First-principles data

Crystal, Symmetry, Case, Functional, Remark, Result, lab value
orthorhombic ZrSiC₂, "Pmn2₁, #31", -, PBEsol, -, bulk modulus 209 GPa, -
HfMnAu4, P4/mmm, at 16 GPa, PBEsol, without LO-TO splitting, highest zone-center phonon 225 cm-1, -
rhombohedral YInSe₃, "R3c, #161", -, SevenNet-0 (machine-learned potential), -, elastic constant C44 12.14 GPa; Poisson's ratio (Hill average) 0.388; longitudinal speed of sound in a polycrystal 3.691 km/s; transverse speed of sound in a polycrystal 1.578 km/s; elastic Debye temperature 174.3 K, -
monoclinic Pb₂SnSTeSe, "C2, #5", -, HSE06, -, computed band gap 0.53 eV, -
trigonal SrIn₂H₂, "P3̄m1, #164", -, HSE06, without LO-TO splitting, highest zone-center phonon 1281 cm-1, -
trirutile MgTa₂O₆, -, (001) in-plane biaxial strain of -3%, PBEsol, -, volume 10.9 Å³/atom, unstrained MgTa2O6 (P42/mnm): volume 11.38 Å³/atom (diffraction)
CaMg5N2Bi2, I4/mmm, -, r2SCAN, -, bulk modulus 77 GPa, -
trigonal Ti₃C₂N, "P3̄m1, #164", uniaxially strained by +2.4% along [11̄00], GFN1-xTB (tight binding), -, lowest optical phonon at the zone centre (negative if imaginary) 141.1 cm⁻¹, -